We ran MS2 on monoclinic Al$_{2}$LaCsAs$_{2}$ (Pm) and found that its calculated E$_{g}$^dir is 0.553 eV.

We ran PBEsol on rhombohedral HgB$_{2}$TiO$_{6}$ (R-3) (-1.5% (0001) biaxial strain) and found that its calculated E$_{g}$^dir is 2.531 eV.

We ran r2SCAN on rhombohedral GaScO$_{3}$ (R32) (in the unit cell of ScAlO$_{3}$) and found that its calculated E$_{g}$^dir is 4.962 eV.

We ran HSEsol on Ge2SbAlS5 (P3m1) (at 1 GPa) and found that its calculated E$_{g}$^dir is 0.908 eV.

We ran GW (G₀W₀@LDA) on cubic perovskite calcium hafnate (Pm-3m) and found that its calculated E$_{g}$^dir is 5.678 eV.

When wurtzite indium phosphide (P6$_{3}$mc) (at 0.5 GPa) is calculated with GLLB-SC, the calculated E$_{g}$^dir is 1.311 eV. Measurements on InP (P63mc) find a band gap of 1.42 eV (nanostructure, 300 K, photoluminescence).

When trigonal ZnCdSeTe (P3m1) (+1.6% [11-20] uniaxial strain, lateral dimensions fixed) is calculated with HSE06@PBE, the calculated E$_{g}$^dir is 1.486 eV.

We ran HSE06@PBE on monoclinic PbSnSi$_{2}$O$_{8}$ (Pm) and found that its calculated E$_{g}$^dir is 2.370 eV.

We ran r2SCAN0 on ScTaO4 (C2/c) and found that its calculated E$_{g}$^dir is 6.640 eV.

We ran GW (G₀W₀@PBE) on monoclinic YGaIn$_{2}$N$_{4}$ (Pm) and found that its calculated E$_{g}$^dir is 1.251 eV.

We ran GW (G₀W₀@PBE) on fluorite-type silica (Fm-3m) and found that its calculated E$_{g}$^dir is 3.521 eV. Experiment gives SiO2 (P42/mnm) an optical gap of 8.75 eV (single crystal, 290 K, optical absorption threshold).

When tetragonal HfAl$_{2}$SnO$_{6}$ (P4/mmm) (at 2 GPa) is calculated with HSE06@PBE, the calculated E$_{g}$^dir is 3.171 eV.

We ran HSE06@PBE on KNaSeO4 (P-3m1) and found that its calculated E$_{g}$^dir is 5.637 eV.

We ran HSE06 on monoclinic MoWCd$_{2}$O$_{8}$ (P2) (-2.4% strain applied along the [001] axis) and found that its calculated E$_{g}$^dir is 4.019 eV.

We ran HSE06@PBE on triclinic Hf$_{2}$Mg$_{4}$SiGeN$_{8}$ (P1) and found that its calculated E$_{g}$^dir is 4.191 eV.

When cubic mercury telluride (F-43m) is calculated with PBE0, the calculated E$_{g}$^dir is 0.639 eV. Measurements on it find a band gap of 0.0 eV (zincblende, 298 K, zero-gap, direct).

When hexagonal rubidium iodide (P6$_{3}$/mmc) (relaxed at 1 GPa from wurtzite) is calculated with B3LYP, the calculated E$_{g}$^dir is 5.087 eV. In experiments on RbI (Fm-3m) at ambient pressure, the optical gap is 5.7 eV (lowest absorption peak).

When cubic Zr$_{3}$PbO$_{4}$H$_{6}$ (Fm-3m) (at 12 GPa) is calculated with PBEsol, the calculated E$_{g}$^dir is 1.553 eV.

When YScInN3 (P3m1) (+3.6% shear strain between [11-20] and [0001]) is calculated with HSEsol, the calculated E$_{g}$^dir is 3.104 eV.

When trigonal HfLi$_{2}$N$_{2}$ (P-3m1) is calculated with PBE, the calculated E$_{g}$^dir is 2.698 eV.

When tetragonal PZT 50/50 (P4mm) is calculated with TPSS, the calculated E$_{g}$^dir is 2.116 eV.

When cubic potassium hexachlorostannate is calculated with HSE06@PBE, the calculated E$_{g}$^dir is 3.732 eV.

We ran HSE06 on monoclinic SnGe$_{4}$SeTe$_{4}$ (Cm) (-3% (100) biaxial strain) and found that its calculated E$_{g}$^dir is 0.799 eV.

When orthorhombic Pb$_{2}$STe (Pmm2) (+1.5% (100) biaxial strain) is calculated with r2SCAN, the calculated E$_{g}$^dir is 0.880 eV.

When cotunnite-type magnesium hydride is calculated with HSE06, the calculated E$_{g}$^dir is 4.455 eV.

We ran r2SCAN+D3(BJ) on tetragonal Zr$_{3}$HfSe$_{8}$ (P-4m2) and found that its calculated E$_{g}$^dir is 0.713 eV.

When tetragonal lanthanum oxyiodide (P4/nmm) is calculated with WC, the calculated E$_{g}$^dir is 3.194 eV. In experiments on it, the band gap is 4.82 eV (powder, diffuse reflectance).

When a two-dimensional (2D) nanosheet of thallium iodide (biaxial in-plane strain ε = +4.5%) is calculated with PBE0@PBE, the calculated E$_{g}$^dir is 4.415 eV.

When Mg3HgSTe3 (Pmm2) (-0.5% uniaxial strain along [100]) is calculated with vdW-DF2, the calculated E$_{g}$^dir is 1.283 eV.

When orthorhombic AuNaClI (Pmm2) is calculated with LDA, the calculated E$_{g}$^dir is 1.020 eV.

We ran PBEsol on Al2GaP2As (P3m1) and found that its calculated E$_{g}$^dir is 1.506 eV.

We ran GW (G₀W₀@LDA) on tetragonal Sr$_{2}$H$_{2}$ClBr (P4mm) (at 16 GPa) and found that its calculated E$_{g}$^dir is 4.678 eV.